{"compound": "Li2ScO6Cl", "space_group": "R-3", "method": "MACE-MPA-0 (machine-learned potential)", "formation energy per atom [eV per atom]": -1.18}
{"compound": "NiCo3Si4", "space_group": "R3", "method": "TASK", "calculated bandgap energy [eV]": 0.00}
{"compound": "TlInS", "space_group": "Cmcm", "system": "-2.4% biaxial strain parallel to (001), zero out-of-plane strain", "method": "r2SCAN+SOC", "N(E) within ~0.2 eV of E_F [states/eV per atom]": 0.185}
{"compound": "GaAl2N3", "space_group": "Imm2", "system": "under 20 GPa pressure", "method": "HSE", "calculated minimum vertical band gap [eV]": 4.669, "observed": "GaAl2N3 (alloy, P63mc): band gap = 4.87 eV (film, optical transmittance and reflectance)"}